[r²SCAN] ordered Si0.5Ge0.5 (Pmna): lowest zone-centre optic mode frequency (negative when imaginary) = 78.04 cm-1
[WC] PbTe, two-dimensional crystal: E_vac − E_CBM = 4.3 eV
[GGA-PBE] CaHfO2S (P4/mmm), under 3 GPa pressure: G_H = 70.00 GPa, E_VRH = 178.2 GPa, stiffness matrix element C11 = 357.6 GPa, stiffness matrix element C12 = 82.75 GPa, stiffness matrix element C13 = 37.49 GPa
[GGA-PBE] InAlB2As4 (R3m): ρ = 4.824 g/cm³, average nearest-neighbor distance = 2.238 Å, a-axis lattice constant = 3.797 Å, lattice parameter c = 38.31 Å
[LDA] SnPbSeTe (P2_1/m), (100) biaxial strain, ε = +1.2%: average in-plane normal stress (+ tensile, − compressive) = 1.129 GPa
[PET-OMat-S (machine-learned potential)] MgCoO2 (R-3m): average volume per atom = 10 Å³/atom
[GGA-PBEsol] WC-type TaN, under 9 GPa pressure: average volume per atom = 10 Å³/atom [experiment: TaN (P-6m2) at ambient pressure: volume 10.78 Å³/atom (diffraction)]
[PET-MAD-S 1.6+D3(BJ) (machine-learned potential)] InAl2Sb3 (I-4m2): stiffness matrix element C44 = 32.12 GPa
[LDA] TiZr2SiO8 (I-4), lattice fixed to that of HfZr2SiO8: calculated minimum direct energy gap = 3.213 eV
[GGA-PBE] Lu3CuS3Te2 (P-62m), (10-10) biaxial strain, ε = -3%: m_h* (harmonic average over directions) = 0.564 m_e, E(ε) − E(0) = 7.616 meV atom⁻¹, average in-plane normal stress (+ tensile, − compressive) = -1.054 GPa
[PET-OMAD-S (machine-learned potential)] niningerite (MgS), under 2.5 GPa pressure (remark: without LO-TO splitting): maximum zone-center phonon frequency (no LO-TO splitting) = 277 cm-1 [experiment: MgS (Fm-3m) at ambient pressure: highest zone-centre phonon 240 cm⁻¹ (infrared spectroscopy)]
[revPBE] Ta2O5 (Pmm2) (remark: doubtful: it includes the strain energy of another functional's geometry): E_f = -2.6 eV per atom [experiment: Ta2O5 (phase not stated): formation enthalpy -2090 kJ/mol (298 K)]
[HSE06@PBE] In4Te2SeS, two-dimensional crystal, uniaxial strain of +1.5% parallel to the shortest primitive vector, no Poisson relaxation (remark: doubtful): E_vac − E_CBM = 4.2 eV
[LDA+U] CaSO4 (Cmcm): calculated minimum direct energy gap = 5.488 eV
[r²SCAN] Li3Ga2 (R-3m): density of states N(E) averaged over approximately E_F ± 0.2 eV = 0.174 states/eV per atom
[rev-vdW-DF2] PbGeS2 (Pmc21), -1% uniaxial strain along [100]: average volume per atom = 23 Å³/atom